First-principles data

formula	space group	case	functional	cell volume per atom [Å³/atom]	experiment
trigonal Mg2AsCl	P3m1	+1.2% biaxial strain in the (0001) plane	PBE	24.0	-
orthorhombic Sc2ZrAs2Se2	Pmmm	+1% biaxial strain in the (001) plane	PET-OMAD-S (machine-learned potential)	22.2	-
monoclinic TiVO4	P21/m	-2% uniaxial strain along [010]	MACE-MPA-0+D3(BJ) (machine-learned potential)	16.4	-
trigonal Zn2STe	P3m1	-	PBE	24.7	-
tetragonal Pb2Sn2Se3S	I4/mmm	at 2 GPa	PBE	27.2	-
tetragonal Cu2SiO4	I41/amd	+2.4% biaxial strain in the (001) plane	SevenNet-l3i5 (machine-learned potential)	10.9	-
monoclinic K2GeO3	C2/c	-	MACE-MPA-0 (machine-learned potential)	20.1	-
hexagonal ZnS	P63/mmc	-	vdW-DF-cx	16.2	ZnS (4-layer polytype, P63mc): volume 19.81 Å³/atom (diffraction)